Calculated properties

According to PBE0@PBE, CdZn2Te3 [P3m1] has a computed smallest direct gap of 2.553 eV.

At the HSE06@PBE level, the (110) surface of orthorhombic tridymite (SiO2) [C2221] (13.2 Å film) shows a computed smallest direct gap of 3.480 eV. When bulk SiO2 (P42/mnm) is measured, the optical gap is 8.75 eV (single crystal, 290 K, optical absorption threshold).

At the PBE0@PBE level, a 2D form of 2H-WTe2 (3 layers) shows a computed smallest direct gap of 2.217 eV.

At the hybrid DFT (HSE06) level, a (0 1 0)-oriented GeSc2SeTe3 surface [Imm2] (8.7 Å film) shows a computed smallest direct gap of 1.194 eV.

According to DFT (PBE), a (1 0 0)-oriented perovskite LaLuO3 surface (11.8 Å film) has a computed smallest direct gap of 3.146 eV. Measurements on LaLuO3 (Pnma) find an optical gap of 5.6 eV (at an unstated temperature, on a single crystal).

According to DFT-LDA, a (1 0 0)-oriented Si2CGe surface [Pmn2_1] (3.4 Å film) has a computed smallest direct gap of 1.053 eV.

According to LDA (VWN), a (0 0 1)-oriented rocksalt ScN surface [Fm-3m] (6.8 Å film) (remark: doubtful: the gap is so narrow that the bands may be crossed or inverted) has a computed smallest direct gap of 0.068 eV. As measured, bulk ScN (rock-salt, Fm-3m) has a smallest direct gap of 2.1 eV.

At the DFT (r2SCAN) level, a (11-20)-oriented ordered AlP0.5As0.5 surface [R3m] (9.9 Å film) shows a computed smallest direct gap of 1.540 eV.

At the DFT (PBE) level, a (11-20)-oriented ordered Ga0.5Al0.5P0.5Sb0.5 surface [P3m1] (8.2 Å film) shows a computed smallest direct gap of 1.313 eV.

At the PW91 level, the (11-20) surface of Ga2AlSb3 [P3m1] (8.8 Å film) shows a computed smallest direct gap of 1.037 eV.

According to hybrid DFT (HSE06), the (11-20) surface of Pb3CdS4 [R-3m] (4.1 Å film) has a computed smallest direct gap of 2.886 eV.

According to DFT-LDA, the (001) surface of rock-salt BaO [Fm-3m] (11.0 Å film) has a computed smallest direct gap of 2.260 eV. In the lab, bulk BaO (NaCl type, Fm-3m) shows a smallest direct gap of 3.98 eV (single crystal, 2 K, direct gap at X point).

According to HSEsol, ordered InSe0.5S0.5 [P-3m1] has a computed smallest direct gap of 1.289 eV.

According to DFT-LDA, a (0 1 0)-oriented LaYO3 surface [P2_1/m] (7.6 Å film) has a computed smallest direct gap of 3.128 eV.

According to HSE06@PBE, a (10-10)-oriented AgCl surface [P6_3mc] (14.5 Å film) has a computed smallest direct gap of 2.752 eV. In the lab, bulk AgCl (Fm-3m) shows a smallest direct gap of 5.1 eV (roughly, at an unstated temperature, from the absorption edge).

At the DFT-LDA level, a (11-20)-oriented 15R-ZnS surface [R3m] (3.8 Å film) shows a computed smallest direct gap of 3.017 eV. Experiment gives ZnS (sphalerite, F-43m) a band gap of 3.8 eV (p-type).

At the hybrid DFT (HSE06) level, a sheet of orthorhombic GeS [Pnma] (2 layers) shows a computed smallest direct gap of 2.300 eV. In the lab, bulk GeS (Pnma) shows a smallest direct gap of 1.6 eV (single crystal, room-temperature absorption).

According to DFT (PBEsol), GeSi2N4 [P2_1/m] has a computed smallest direct gap of 3.769 eV.

At the HSE06@PBE level, the (110) surface of SnSiGe2 [I-42d] (4.2 Å film, hydrogen-capped) shows a computed smallest direct gap of 2.650 eV.

At the PBEsol+D3(BJ) level, 6H-CdI2 [P3m1] shows a computed smallest direct gap of 2.319 eV. Experimentally, CdI2 (P63mc) has a smallest direct gap of 3.8 eV (at an unstated temperature, by optical reflectivity, on a single crystal).

At the HSE06@PBE level, the (110) surface of ZnTe [F-43m] (4.4 Å film) shows a computed smallest direct gap of 3.127 eV. Experiment gives bulk ZnTe (F-43m) a band gap of 2.26 eV (bulk).

According to DFT (r2SCAN), a (1 1 1)-oriented diamond cubic Si surface (9.4 Å film, hydrogen-capped) has a computed smallest direct gap of 2.160 eV. Experiment gives bulk Si (crystalline silicon, Fd-3m) a smallest direct gap of 3.35 eV (E0' transition).

At the DFT (r2SCAN) level, the (100) surface of ThOS [P4/nmm] (5.9 Å film) shows a computed smallest direct gap of 2.904 eV. In the lab, ThOS (P4/nmm) shows an optical gap of 2.22 eV (at an unstated temperature, by optical absorption, on a single crystal).

According to PBE+D3(BJ), ordered Cd0.5Zn0.5Cl2 [P2/m] has a computed smallest direct gap of 3.676 eV.

According to LAK, the (110) surface of chalcopyrite AgInSe2 [I-42d] (8.8 Å film) has a computed smallest direct gap of 1.482 eV. Measurements on bulk AgInSe2 (chalcopyrite, I-42d) find a band gap of 1.2 eV (298 K).

At the PBE+D3 level, a 2D form of ordered In0.5Ga0.5S [P-3m1] (1 layer) shows a computed smallest direct gap of 2.106 eV.

According to PBEsol0, ordered In0.5Ga0.25Al0.25Sb [Cm] has a computed smallest direct gap of 1.252 eV.

According to DFT-LDA, a (0 1 0)-oriented WPSb surface [Cmc2_1] (6.0 Å film) (remark: doubtful: the gap is so narrow that the bands may be crossed or inverted) has a computed smallest direct gap of 0.386 eV.

According to DFT (PBE), the (1 0 0) facet of bridgmanite (MgSiO3) [Pnma] (4.9 Å film) has a computed smallest direct gap of 3.325 eV. As measured, bulk MgSiO3 (enstatite, Pbca) has a band gap of 8.8 eV (300 K, normal-incidence specular reflectance).

At the hybrid DFT (HSE06) level, a (1 0 0)-oriented ordered PbSe0.6Te0.4 surface [C2/m] (19.4 Å film) shows a computed smallest direct gap of 1.032 eV.

According to optB88-vdW, a 2D form of ordered In0.5Ga0.5Se [P6_3mc] (3 layers) has a computed smallest direct gap of 0.805 eV.

According to DFT-LDA, a thin (001)-oriented layer of SnSe (about 12 Å thick, with S for the outermost Se) has a computed smallest direct gap of 0.655 eV.